Calculated properties

Calculations on a silicon dopant on a boron site in a sheet of BP (1 in 16) with optB86b-vdW yield a largest atomic spin magnetic moment of 0.142 Bohr magnetons.
With r²SCAN, we obtain for rhombohedral InSnPBr (space group #160) a near-Fermi-level density of states (DOS, window half-width ≈ 0.4 eV) of 0.352 states/eV per atom.
Calculations on the (10-10) surface of trigonal Sc2AlN3 (space group #164) (10.8 Å film) with LDA yield an ionization energy of 4.29 eV.
With PBE0, we obtain for a neutral missing sulfur atom (site 3 of 3) in trigonal CeOS (space group #156) (36-atom cell) (remark: doubtful) a calculated maximum bandgap in the neighbourhood of the Fermi energy of 1.097 eV.
With GGA-PBEsol, we obtain for the (110) surface of cubic ScAg2Al (space group #225) (4.6 Å film) a near-Fermi-level density of states (DOS, window half-width ≈ 0.2 eV) of 0.611 states/eV per atom.
Calculations on trigonal TaSiC2 (space group #156) with PET-OMat-S (machine-learned potential) yield a V/N of 12.4 Å^3/atom.
With GGA-PBE, we obtain for CdHg5Se5S (space group Pm) a crystallographic density Dx of 7.148 g/cm3, a mean nearest-neighbor separation of 2.664 Å, a lattice parameter a of 7.597 Å, a cell length b of 4.390 Å, a unit cell dimension c of 10.74 Å and a cell angle beta (conventional cell) of 90.04 deg.
Calculations on the (10-10) surface of wurtzite AlP (13.5 Å film) with PBE0@PBE yield an electron affinity of 3.33 eV.
Calculations on the (0001) surface of trigonal Al2O3 (space group #152) (5.5 Å film) with r²SCAN yield a calculated Eg^dir of 4.257 eV. Experiment gives bulk Al2O3 (R-3c) a band gap of 8.8 eV.
Calculations on a neutral missing tin atom in orthorhombic Sn2GeSiO8 (space group #65) (24-atom cell) with GGA-PBE (remark: doubtful: the moment doesn't fit the electron count, so bands are partly filled on this k-mesh) yield a total magnetization of the cell of 1.052 Bohr magnetons and a largest atomic spin magnetic moment of 0.271 Bohr magnetons.
With LDA, we obtain for the (100) surface of tetragonal Y2ScInN4 (space group #139) (4.8 Å film) (remark: doubtful: it includes the strain energy of another functional's geometry) a γ_surf of 1.21 J/m2.
With GGA-PBE, we obtain for a neutral Pb-on-Fe antisite (site 2 of 2) in PbFe2ZrO6 (space group R3) (30-atom cell) (remark: not the ground state; doubtful) a near-Fermi-level density of states (DOS, window half-width ≈ 0.4 eV) of 0.315 states/eV per atom and a spin polarization near the Fermi level of 7.34 %.
Calculations on a sheet of PbSnO2 (space group Imma) (1 layer) with rev-vdW-DF2 yield a mean nearest-neighbor separation of 2.255 Å, a separation of the outermost nuclei along the surface normal of 2.553 Å, a lattice parameter a of 5.495 Å and a cell length b of 5.512 Å.
With r²SCAN, we obtain for trigonal Ge2SbGaTe4Se (space group #156) (remark: doubtful: it includes the strain energy of another functional's geometry) an enthalpy of formation of -0.10 eV per atom.
With GGA-PBE, we obtain for the (010) surface of orthorhombic MgZn3O4 (space group #38) (4.0 Å film) a work function of 5.57 eV.
With PBE+D3(BJ), we obtain for a nitrogen dopant on a carbon site (next to 3 Si) in trigonal GeSiC2 (space group #156) (1 in 18) (remark: doubtful) a unit cell dimension c of 6.542 Å and a relative change in volume per atom of -2.106 %.
Calculations on the (110) surface of orthorhombic AgPAsI (space group #25) (8.2 Å film) with r²SCAN (remark: doubtful: it includes the strain energy of another functional's geometry) yield a γ_surf of -0.13 J/m2.
With GGA-PBEsol, we obtain for an antimony dopant on a germanium site in hexagonal SnGe (space group #186) (25% Sb) a calculated HOMO-LUMO gap of 0.000 eV.
Calculations on hexagonal WSi2 with rev-vdW-DF2 yield a calculated bandgap of 0.00 eV. Measurements on WSi2 (hexagonal, P6222) find a band gap of 0.4 eV (film, thermal gap from intrinsic region above 800 K, metastable phase, sheet resistivity vs temperature).
Calculations on a manganese dopant on a cadmium site in wurtzite CdTe (space group #186) (under +1.6% of biaxial strain in the (0001) plane, 12.5% Mn) with PW91 yield a total magnetization of the cell of 5 Bohr magnetons and a largest atomic spin magnetic moment of 4.407 Bohr magnetons.
With GGA-PBEsol, we obtain for A15 Nb3Ga a crystallographic density Dx of 8.631 g/cm3, a mean nearest-neighbor separation of 2.635 Å, a lattice parameter a of 5.118 Å and an average distance between Nb and its 14 nearest neighbours of 2.974 Å. Experiment gives Nb3Ga (Pm-3n) a = 5.17 Å (A15).
With LDA, we obtain for the (111) surface of cuprite-type Ag2O (space group #224) (8.0 Å film) a γ_surf of 0.74 J/m2.
Calculations on ThCr2Si2-type CeIr2Si2 with GGA-PBEsol yield a lattice parameter a of 4.056 Å, a unit cell dimension c of 10.03 Å, a crystallographic density Dx of 11.68 g/cm3, a mean nearest-neighbor separation of 2.547 Å and a minimum nearest-neighbour distance of 2.405 Å. Experiment gives it a = 4.088, c = 10.17 Å (diffraction).
With rev-vdW-DF2, we obtain for orthorhombic TiWTa4Al18 (space group #65) (remark: doubtful: it includes the strain energy of another functional's geometry) an enthalpy of formation of -0.31 eV per atom.
With GGA-PBE, we obtain for the (110) surface of tetragonal MgHf2N3I (space group #123) (9.0 Å film) a work function of 4.51 eV.
With GGA-PBE, we obtain for the (100) surface of WGe2 (space group I4/mmm) (10.0 Å film) a mean nearest-neighbor separation of 2.665 Å, a film thickness (nucleus to nucleus) of 8.494 Å and a minimum nearest-neighbour distance of 2.587 Å.
Calculations on neutral lithium on the silver site in rhombohedral Li4AgCuBi2 (space group #160) (32-atom cell) with r²SCAN yield a near-Fermi-level density of states (DOS, window half-width ≈ 0.4 eV) of 0.044 states/eV per atom.
With GGA-PBEsol, we obtain for tetragonal Mg8O7N (space group #139) (far pair) a shortest N–N distance of 4.243 Å.
With rev-vdW-DF2, we obtain for a magnesium dopant on an antimony site (site 1 of 2) in rhombohedral GeSb2S4 (space group #160) (1 in 8) a calculated maximum bandgap in the neighbourhood of the Fermi energy of 0.393 eV and a calculated HOMO-LUMO gap of 0.000 eV.
Calculations on the (11-20) surface of trigonal YAgSe2 (space group #156) (6.2 Å film) with PET-OMAD-S+D3(BJ) (machine-learned potential) yield a γ_surf of 0.90 J/m2.
With GGA-PBEsol, we obtain for the (110) surface of orthorhombic CoPt2Cu (space group #47) (6.5 Å film) (remark: doubtful) a spin polarization near the Fermi level of -61.25 %.
Calculations on the (0001) surface of geikielite (MgTiO3) (space group R-3) (18.5 Å film) with BLYP yield an electron affinity of 2.23 eV.